DFT results

Formula & Symmetry & System & Method & Remark & Result & experiment \\
\hline
ordered AlAs$_{0.25}$Sb$_{0.75}$ & I$\bar{4}$2m, no. 121 & (001) plane strained biaxially by +1.2% & SCAN & - & electron effective mass 0.22 electron masses & - \\
Pb3P2As4Cl4 & P3m1 & at 6 GPa & rev-vdW-DF2 & - & lattice constant a 6.110 Å; lattice constant c 9.058 Å; density 6.380 g/cm³; mean distance to the nearest neighbour 2.404 Å; shortest distance from Cl to its first shell of neighbours 2.157 Å; longest distance from Cl to its first shell of neighbours 2.594 Å & - \\
ordered In$_{0.5}$Ga$_{0.5}$Se & - & isolated sheet & rev-vdW-DF2 & - & computed smallest direct gap 1.453 eV & - \\
VMoS$_3$Se & P3m1, no. 156 & - & r2SCAN+rVV10 & - & magnetic moment 0.2 μB per atom & - \\
arsenopyrite (FeAsS) & - & (001) plane strained biaxially by -1.5% & DFT-PBEsol & - & volume 14 Å³ per atom & unstrained FeAsS (P21/c): volume = 14.62 Å³/atom (diffraction) \\
CoNi & P6$_3$/mmc, no. 194 & keeping the CoCu lattice & DFT-PBEsol & - & magnetic moment 1.2 μB per atom & unstrained CoNi (Fm-3m): saturation moment per atom = 1.2 μB (extrapolated to 0 K and infinite field, magnetic induction) \\
SnZn$_3$O$_4$ & P3m1, no. 156 & - & SevenNet-0 (machine-learned potential) & without LO-TO splitting & highest zone-center phonon 508 cm⁻¹ & - \\
PdB3P3 & Amm2 & - & GFN1-xTB (tight binding) & - & volume 16 Å³ per atom & - \\